## corundum-type gallium sesquioxide
DFT-r2SCAN results
modulus of elasticity in shear: 104 GPa
E: 271 GPa
experimental value: Ga2O3 (R-3c): Young's modulus 283.4 GPa (film, (0001) face, nanoindentation); Ga2O3 (β, C2/m): shear modulus 88 GPa (single crystal)

## YGa3 [Pm-3m, no. 221]
DFT-r2SCAN results
modulus of elasticity in shear: 40 GPa
E: 102 GPa